{"formula": "WIr2Ga", "sg": "P4/mmm", "xc": "PBEsol", "minimum optical phonon frequency ω_min at the Γ point (imaginary modes negative) [cm^-1]": 99.09}
{"formula": "ZrRuFeGe", "sg": "F-43m", "xc": "MACE-MPA-0 (machine-learned potential)", "minimum optical phonon frequency ω_min at the Γ point (imaginary modes negative) [cm^-1]": 185.5}
{"formula": "C10H24N2NiO6", "sg": "C2", "case": "at 2 GPa", "xc": "rVV10", "minimum optical phonon frequency ω_min at the Γ point (imaginary modes negative) [cm^-1]": -29.83}
{"formula": "Cd5 O1 Te4", "sg": "I-4m2", "xc": "MACE-MPA-0 (machine-learned potential)", "minimum optical phonon frequency ω_min at the Γ point (imaginary modes negative) [cm^-1]": 25.30}
{"formula": "ScGaMgO4", "sg": "R3m", "xc": "r2SCAN", "minimum optical phonon frequency ω_min at the Γ point (imaginary modes negative) [cm^-1]": 119.6}
{"formula": "Co1 Li1 O6 Si2", "sg": "R3", "xc": "CHGNet 0.3.0 (machine-learned potential)", "minimum optical phonon frequency ω_min at the Γ point (imaginary modes negative) [cm^-1]": 254.6}
{"formula": "cesium orthovanadate", "sg": "Imm2", "xc": "PET-MAD-S 1.6+D3(BJ) (machine-learned potential)", "minimum optical phonon frequency ω_min at the Γ point (imaginary modes negative) [cm^-1]": 47.61}
{"formula": "Ce1 Mg1 Ni1", "sg": "P-62m", "xc": "SevenNet-l3i5 (machine-learned potential)", "minimum optical phonon frequency ω_min at the Γ point (imaginary modes negative) [cm^-1]": 67.37}
{"formula": "Ir4 Mo1 Ti3", "sg": "R-3m", "xc": "MACE-MPA-0 (machine-learned potential)", "minimum optical phonon frequency ω_min at the Γ point (imaginary modes negative) [cm^-1]": 56.56}
{"formula": "B2 Fe3 U1", "sg": "P6/mmm", "xc": "PBEsol", "minimum optical phonon frequency ω_min at the Γ point (imaginary modes negative) [cm^-1]": 24.82}
{"formula": "La1 O4 W1", "sg": "I41/a", "xc": "PET-MAD-S 1.6 (machine-learned potential)", "minimum optical phonon frequency ω_min at the Γ point (imaginary modes negative) [cm^-1]": 72.59}
{"formula": "zinc germanium nitride", "sg": "R-3m", "xc": "PBEsol", "minimum optical phonon frequency ω_min at the Γ point (imaginary modes negative) [cm^-1]": 65.75, "reflectivity R(λ = 589 nm) [%]": 49.71, "extinction coefficient at 589 nm": 2.801, "193 nm refractive index": 1.512, "experiment": "ZnGeN2 (alloy, P63mc): refractive index 2.35 (film, at 632.8 nm, rutile prism coupling)"}